LaPb2TaO6 (space group C2/m, No. 12), (001) in-plane biaxial strain of -2.4% by r2SCAN → calculated band gap 2.32 eV
SnCO4 (space group C2, No. 5) by HSE06@PBE → calculated smallest valence-to-conduction band gap at the same k-point 4.068 eV
InGaN2 (space group P3m1) by SevenNet-l3i5+D3(BJ) (machine-learned potential) → modulus of rigidity (Hill average) 63.57 GPa, Young's modulus E in the Hill approximation 166.5 GPa, elastic stiffness coefficient c11 234.2 GPa, elastic stiffness coefficient c12 111.7 GPa, elastic stiffness coefficient c13 85.56 GPa, elastic stiffness coefficient c33 281.1 GPa
ordered Ga0.25Al0.75P0.5As0.5 (space group Pm, No. 6), [001] axis strained uniaxially by +1.6% by PBEsol → mh* (harmonic average over directions) 0.258 m_0, elastic strain energy 1.949 meV/atom, σ_uniaxial (tensile > 0) 1.853 GPa
KCoF3 (space group P4/mmm, No. 123), [100] axis strained uniaxially by -1% by AM05 → V/N 13.3 Å³/atom; vs experiment: unstrained KCoF3 (Pm-3m): volume = 13.49 Å³/atom (diffraction)
SnHfS4, two-dimensional crystal by HSE06@PBE → calculated smallest valence-to-conduction band gap at the same k-point 1.951 eV
Ge2ZrNbO6 (space group Pmm2, No. 25) by MACE-MPA-0 (machine-learned potential) → formation energy from the elements -2.18 eV per atom
MnI2, two-dimensional crystal, uniaxial strain εxx = +2%, x ∥ shortest lattice vector by SevenNet-l3i5 (machine-learned potential) → elastic strain energy 0.952 meV/atom, σ2D (uniaxial, tensile positive) 0.307 N/m
KLaZr2O6 (space group Pmma, No. 51), (001) in-plane biaxial strain of -1.5% by PBE (remark: doubtful) → mh* (harmonic average over directions) 2.703 m_0
NaYBi (space group I4/mmm, No. 139) by revPBE → N(E) within ~0.2 eV of EF 0.442 states/eV per atom
PdPt3Ge4 (space group Pm) by LAK → N(E) within ~0.2 eV of EF 0.244 states/eV per atom
Fe2PtPd3Ni6 (space group Pmm2, No. 25) by EAM (force field) → bulk modulus B0 162 GPa
B2 CoAl (space group Pm-3m, No. 221) by PBEsol (remark: without LO-TO splitting) → highest-frequency Γ mode without LO–TO splitting 342 1/cm
CaZnBr4 (space group P2/m, No. 10) by rev-vdW-DF2 → effective mass of electrons 0.36 m_0
C40 CrSi2 (space group P6222) by r2SCAN (remark: without LO-TO splitting) → highest-frequency Γ mode without LO–TO splitting 491 1/cm; vs experiment: highest zone-centre phonon = 456 cm⁻¹ (the highest Raman-active mode, at 295 K, by Raman spectroscopy, on a single crystal)
Sn2HfSiO8 (space group Cmm2, No. 35) by PBE0 → calculated smallest valence-to-conduction band gap at the same k-point 4.554 eV